{"formula": "cubic TaRuAs", "sg": "F-43m", "case": "-1.5% biaxial strain in the (111) plane", "xc": "B3PW91", "theoretical direct gap E_g,dir [eV]": 2.156}
{"formula": "orthorhombic Sc2TiSe4", "sg": "Cmmm", "xc": "r²SCAN", "remark": "doubtful", "mean atomic volume [Å^3/atom]": 22.2}
{"formula": "cubic Co3Si", "sg": "Fm-3m", "xc": "PBEsol", "DOS near E_F (about ±0.2 eV) [states/eV per atom]": 1.367, "avg. Fermi velocity v_F [10⁵ m/s]": 2.003, "spin polarisation near the Fermi level [%]": -69.02, "maximum atom-resolved spin moment [μ_B]": 1.458}
{"formula": "orthorhombic ordered Mg0.75Zn0.25Se", "sg": "Cmmm", "xc": "vdW-DF3-opt2", "remark": "doubtful", "direction-averaged hole mass m_h (harmonic mean) [mₑ]": 0.579}
{"formula": "tetragonal MnZnTe2", "sg": "P-4m2", "xc": "B1WC", "theoretical E_gap [eV]": 2.25, "experiment": "MnZnTe2 (alloy, F-43m): optical gap = 2.0 eV (UV-vis-NIR absorption edge)"}
{"formula": "tetragonal ZnAgIn", "sg": "P4/nmm", "xc": "HSE06", "remark": "doubtful: it includes the strain energy of another functional's geometry", "formation energy per atom [eV atom⁻¹]": 0.00}
{"formula": "rhombohedral Ga2AlBP4", "sg": "R3m", "case": "-0.75% biaxial strain in the (11-20) plane", "xc": "r2SCAN+D3(BJ)", "theoretical E_gap [eV]": 1.09}
{"formula": "Ti3Si3Mo2Ru4", "sg": "I4/mmm", "xc": "r2SCAN+SOC", "theoretical E_gap [eV]": 0.00}
{"formula": "monoclinic Na3Ir3SeS5", "sg": "Cm", "xc": "PBEsol", "remark": "doubtful", "total (electronic + ionic) dielectric constant": 14.0}
{"formula": "tetragonal SrLaPd2", "sg": "P4/mmm", "xc": "r²SCAN", "e-ph resistivity at 300 K (I ∥ ab) [μΩ·cm]": 17.32, "phonon-limited electrical resistivity ρ_c at 300 K [μΩ·cm]": 20.95, "λ_e-ph": 0.279, "conduction-electron mean free path at 300 K [nm]": 10.41}
{"formula": "trigonal Zr2PdNi3Al2", "sg": "P3m1", "xc": "HISS", "theoretical E_gap [eV]": 0.00}
{"formula": "rhombohedral Ca2Rh3Cu", "sg": "R-3m", "xc": "PET-OMat-S (machine-learned potential)", "G_Hill [GPa]": 46.72, "Hill Young's modulus E_H [GPa]": 122.4, "elastic modulus C11 [GPa]": 188.0, "elastic modulus C12 [GPa]": 93.97, "elastic modulus C13 [GPa]": 59.71, "elastic modulus C33 [GPa]": 170.1}
{"formula": "orthorhombic ordered Hf1.5Ti0.5Ge", "sg": "Fmm2", "xc": "r²SCAN", "ρ [g/cm³]": 10.90, "avg. NN distance r_NN [Å]": 2.728, "lattice parameter along the a axis [Å]": 5.232, "lattice constant b [Å]": 9.159, "c-axis lattice parameter [Å]": 9.265, "mean interatomic distance between hafnium and its 15 nearest neighbouring atoms [Å]": 3.165}
{"formula": "hexagonal Sc3ZnN", "sg": "P63/m", "xc": "MACE-MPA-0 (machine-learned potential)", "lowest Γ-point phonon frequency excluding acoustic modes (imaginary reported as negative) [1/cm]": 53.83}
{"formula": "orthorhombic Ca2Y2AgAuTe6", "sg": "Amm2", "case": "+1% biaxial strain in the (001) plane", "xc": "PET-OMat-S+D3(BJ) (machine-learned potential)", "mean atomic volume [Å^3/atom]": 28.3}
{"formula": "CaSnO2S", "sg": "P4mm", "xc": "WC", "remark": "doubtful", "direction-averaged hole mass m_h (harmonic mean) [mₑ]": 1.150}